DFT results

TiCu3S4 [P-43m] was studied in r²SCAN, where its lattice constant a equals 5.445 Å, its density equals 3.773 g/cm³ and its mean distance to the nearest neighbour equals 2.290 Å.

Pd2AuCu2 [C2/m] was studied in r²SCAN, where its lattice constant a equals 8.321 Å, its lattice constant b equals 3.914 Å, its lattice constant c equals 5.821 Å, its density equals 12.60 g/cm³, its mean distance to the nearest neighbour equals 2.623 Å and its β of the conventional cell equals 131.7 °.

MnGa [P2_13] was studied in r²SCAN, where its lattice constant a equals 4.876 Å, its density equals 7.144 g/cm³, its mean distance to the nearest neighbour equals 2.582 Å, its shortest distance from Mn to its first shell of neighbours equals 2.582 Å and its longest distance from Mn to its first shell of neighbours equals 3.005 Å.

Within r²SCAN+D3(BJ), H2Cd2O3 [P-3m1] is found to have a lattice constant a of 3.407 Å, a lattice constant c of 7.593 Å, a density of 5.980 g/cm³ and a mean distance to the nearest neighbour of 1.540 Å.

SrYAu2Zn2 [C2/m] was studied in GGA-PBEsol, where its lattice constant a equals 7.806 Å, its lattice constant b equals 4.522 Å, its lattice constant c equals 7.548 Å, its density equals 8.741 g/cm³, its mean distance to the nearest neighbour equals 2.809 Å and its mean distance from Sr to its 14 nearest neighbours equals 3.454 Å.

Zr4Ti4SiGe3 [I4mm] was studied in r²SCAN, where its lattice constant a equals 5.408 Å, its lattice constant c equals 14.78 Å, its density equals 6.166 g/cm³ and its mean distance to the nearest neighbour equals 2.728 Å.

Within r²SCAN, RbK3N4F2 [Cm] is found to have a lattice constant a of 14.19 Å, a lattice constant b of 3.835 Å, a lattice constant c of 7.055 Å, a density of 2.577 g/cm³, a mean distance to the nearest neighbour of 2.077 Å and a β of the conventional cell of 94.91 °.

Within r²SCAN, La4AlGa3 [Cm] is found to have a lattice constant a of 9.254 Å, a lattice constant b of 8.537 Å, a lattice constant c of 6.221 Å, a density of 5.769 g/cm³, a mean distance to the nearest neighbour of 2.934 Å and a β of the conventional cell of 112.0 °.

AuCuAl [Ama2] was studied in r²SCAN, where its lattice constant a equals 4.494 Å, its lattice constant b equals 4.626 Å, its lattice constant c equals 8.281 Å, its density equals 11.09 g/cm³ and its mean distance to the nearest neighbour equals 2.631 Å.

Within r²SCAN, GaB2P2Sb [P3m1] is found to have a lattice constant a of 3.600 Å, a lattice constant c of 8.908 Å, a density of 4.568 g/cm³, a mean distance to the nearest neighbour of 2.121 Å, a shortest distance from Ga to its first shell of neighbours of 2.271 Å and a longest distance from Ga to its first shell of neighbours of 2.348 Å.

Within r²SCAN, PtRh2Zn [Cmmm] is found to have a lattice constant a of 5.502 Å, a lattice constant b of 7.494 Å, a lattice constant c of 2.725 Å, a density of 13.78 g/cm³ and a mean distance to the nearest neighbour of 2.694 Å.

Within r²SCAN+D3(BJ), PdPtSn2S8 [P-1] (ε_biax = +2.4% in the (100) plane) is found to have a lattice constant a of 5.850 Å, a lattice constant b of 7.345 Å, a lattice constant c of 7.346 Å, a density of 5.178 g/cm³, a mean distance to the nearest neighbour of 2.437 Å and a shortest distance from S to its first shell of neighbours of 2.399 Å.

Within r²SCAN+rVV10, Mo2CrS2Se4 [P3m1] (remark: not the ground state; doubtful) is found to have a lattice constant a of 3.224 Å, a lattice constant c of 19.71 Å, a density of 5.838 g/cm³ and a mean distance to the nearest neighbour of 2.453 Å.

Within r²SCAN, LaAuN [P4/nmm] is found to have a lattice constant a of 3.675 Å, a lattice constant c of 8.162 Å, a density of 10.54 g/cm³ and a mean distance to the nearest neighbour of 2.379 Å.

Within r²SCAN, RbSnSe2F [P21/m] is found to have a lattice constant a of 8.113 Å, a lattice constant b of 3.897 Å, a lattice constant c of 8.808 Å, a density of 4.746 g/cm³, a mean distance to the nearest neighbour of 2.450 Å and a β of the conventional cell of 106.7 °.

Zn2Hg2SeTe3 [P3m1] was studied in r²SCAN, where its lattice constant a equals 4.403 Å, its lattice constant c equals 14.55 Å, its density equals 6.755 g/cm³, its mean distance to the nearest neighbour equals 2.661 Å, its shortest distance from Zn to its first shell of neighbours equals 2.648 Å and its longest distance from Zn to its first shell of neighbours equals 2.680 Å.

As measured, MgTi2O5 (Cmcm) has a = 3.739, b = 9.719, c = 10.016 Å (powder XRD, on the paper's own axes) and a density of 3.66 g/cm³. MgTi2O5 [Cmcm] was studied in r²SCAN, where its lattice constant a equals 3.702 Å, its lattice constant b equals 9.999 Å, its lattice constant c equals 11.33 Å, its density equals 3.169 g/cm³ and its mean distance to the nearest neighbour equals 1.820 Å.

Within GGA-PBEsol, Pd4ZnCuAl2 [Cmmm] is found to have a lattice constant a of 5.661 Å, a lattice constant b of 6.811 Å, a lattice constant c of 5.652 Å, a density of 9.273 g/cm³ and a mean distance to the nearest neighbour of 2.626 Å.

When Sr2SiO4 (phase not stated) at ambient pressure is measured, the density is 4.5 g/cm³. Sr2SiO4 [P21/m] (at 4 GPa) was studied in r²SCAN, where its lattice constant a equals 5.408 Å, its lattice constant b equals 5.559 Å, its lattice constant c equals 6.928 Å, its density equals 4.535 g/cm³, its mean distance to the nearest neighbour equals 1.868 Å and its mean distance from the Si site to its 4 nearest neighbours equals 1.631 Å.

Within r²SCAN, ZrTi2PdO [I4/mcm] is found to have a lattice constant a of 5.626 Å, a lattice constant c of 9.267 Å, a density of 7.006 g/cm³ and a mean distance to the nearest neighbour of 2.246 Å.

Within r²SCAN, B3N2P [C222] (1.5 GPa) is found to have a lattice constant a of 3.957 Å, a lattice constant b of 11.82 Å, a lattice constant c of 3.955 Å, a density of 3.283 g/cm³, a mean distance to the nearest neighbour of 1.674 Å and a shortest distance from B to its first shell of neighbours of 1.628 Å.

Nb2Ni3RhAl6 [I4mm] (10 GPa) was studied in r²SCAN, where its lattice constant a equals 4.022 Å, its lattice constant c equals 19.19 Å, its density equals 6.703 g/cm³, its mean distance to the nearest neighbour equals 2.508 Å, its shortest distance from Ni to its first shell of neighbours equals 2.428 Å and its longest distance from Ni to its first shell of neighbours equals 2.494 Å.

SrZnIn [C2/m] was studied in r²SCAN, where its lattice constant a equals 11.40 Å, its lattice constant b equals 4.799 Å, its lattice constant c equals 8.380 Å, its density equals 5.585 g/cm³, its mean distance to the nearest neighbour equals 2.948 Å and its mean distance from Sr to its 16 nearest neighbours equals 3.626 Å.

Within r²SCAN, Nb5Co [P2/m] is found to have a lattice constant a of 4.556 Å, a lattice constant b of 3.254 Å, a lattice constant c of 7.108 Å, a density of 8.705 g/cm³, a mean distance to the nearest neighbour of 2.717 Å and a mean distance from Co to its 8 nearest neighbours of 2.748 Å.